formula, symmetry, case, method, volume [Å3/atom], experiment
Ti3Ni4, R-3, at 9 GPa, r²SCAN, 12.3, "Ti3Ni4 (R-3) at ambient pressure: volume 13.03 Å³/atom (293 K, diffraction)"